Calculated properties

DFT (PBEsol) run on wurtzite cadmium sulfide finished: formation energy = -0.64 eV per atom [observed: formation enthalpy = -161.9 kJ/mol (hexagonal)]
HSE06+D3 run on CrSb2 (space group Pnnm) (remark: D3 may have made this false) finished: theoretical band gap = 0.00 eV [observed: band gap = 0.07 eV (marcasite)]